According to rev-vdW-DF2, Cl5 Pb2 Rb1 (P21/c) has a volume per atom of 28 A^3/atom.

At the RPBE level, orthorhombic CaZrO3 shows a volume per atom of 13 A^3/atom. When it is measured, the volume is 12.87 Å³/atom (diffraction).

At the B3LYP level, CuFeSe2 (P-42m) shows a volume per atom of 24 A^3/atom. In experiments on CuFeSe2 (P-42c), the volume is 21.12 Å³/atom (diffraction).

According to BLYP, Hf1 Mo2 (Fd-3m) has a volume per atom of 19 A^3/atom. In experiments on it, the volume is 17.90 Å³/atom (diffraction).

At the r2SCAN+rVV10 level, La3 Lu1 Se6 (Pnnm) shows a volume per atom of 27 A^3/atom. In experiments on it, the volume is 26.68 Å³/atom (193 K, diffraction).

At the r2SCAN+rVV10 level, D023 ZrAl3 (I4/mmm) shows a volume per atom of 17 A^3/atom. When it is measured, the volume is 17.28 Å³/atom (diffraction).

According to HSE06, Na2 S6 Sn2 Zn1 (Fdd2) has a volume per atom of 26 A^3/atom. In the lab, Na2 S6 Sn2 Zn1 (Fdd2) shows a volume of 25.28 Å³/atom (293 K, diffraction).

According to revPBE, Cs1 O6 Sc1 Se2 (Pnma) (remark: it relaxed far from the starting structure) has a volume per atom of 20 A^3/atom. When it is measured, the volume is 17.12 Å³/atom (298 K, diffraction).

At the HSEsol level, C15 NbCo2 shows a volume per atom of 13 A^3/atom. In the lab, it shows a volume of 12.95 Å³/atom (diffraction).

According to r2SCAN+D3, demicheleite-(I) (BiSI) has a volume per atom of 31 A^3/atom. Measurements on BiSI (Pnma) find a volume of 29.62 Å³/atom (diffraction).

According to optB88-vdW, Cu1 La1 O1 S1 (P4/nmm) has a volume per atom of 17 A^3/atom. Experimentally, Cu1 La1 O1 S1 (P4/nmm) has a volume of 17.00 Å³/atom (diffraction).

At the HSEsol level, B6 Nd1 (Pm-3m) shows a volume per atom of 10 A^3/atom. In experiments on it, the volume is 10.05 Å³/atom (diffraction).

According to rVV10, K2ReH9 (P-62m) has a volume per atom of 12 A^3/atom. As measured, K2ReH9 (P-62m) has a volume of 12.30 Å³/atom (diffraction).

At the PBEsol level, hübnerite (MnWO4) shows a volume per atom of 11 A^3/atom. Measurements on it find a volume of 11.58 Å³/atom (diffraction).

At the PET-OMATPES (a learned potential that was trained on r2SCAN), at its own relaxed structure and not DFT's level, rock-salt ScN (Fm-3m) shows a volume per atom of 11 A^3/atom. Experiment gives it a volume of 10.94 Å³/atom (diffraction).

According to PET-OMat (a learned potential that was trained on PBE), at its own relaxed structure and not DFT's, Au1 Se1 (C2/m) has a volume per atom of 32 A^3/atom. In experiments on Au1 Se1 (C2/m), the volume is 23.02 Å³/atom (diffraction).

At the revPBE+D3 level, hexagonal HoMnO3 (P63cm) shows a volume per atom of 12 A^3/atom. Experiment gives HoMnO3 (P63cm) a volume of 12.43 Å³/atom (diffraction).

According to rev-vdW-DF2, hexagonal ReB2 (P63/mmc) has a volume per atom of 9 A^3/atom. Experiment gives it a volume of 9.08 Å³/atom (diffraction).

According to PBEsol, cubic perovskite BaZrO3 has a volume per atom of 15 A^3/atom. Experiment gives it a volume of 14.73 Å³/atom (diffraction).

According to rVV10, TbB4 (P4/mbm) has a volume per atom of 10 A^3/atom. As measured, it has a volume of 10.22 Å³/atom (diffraction).

At the r2SCAN+rVV10 level, TlCr5Se8 (C2/m) shows a volume per atom of 21 A^3/atom. Measurements on TlCr5Se8 (C2/m) find a volume of 20.76 Å³/atom (diffraction).

According to vdW-DF-cx, B1 NaF has a volume per atom of 13 A^3/atom. In experiments on it, the volume is 12.49 Å³/atom (341 K, diffraction).

At the LDA level, KFeO2 (Pbca) shows a volume per atom of 14 A^3/atom. In experiments on it, the volume is 15.55 Å³/atom (diffraction).

According to HSEsol, As2 K3 S8 Sm1 (C2/c) has a volume per atom of 28 A^3/atom. Experiment gives it a volume of 27.49 Å³/atom (220 K, diffraction).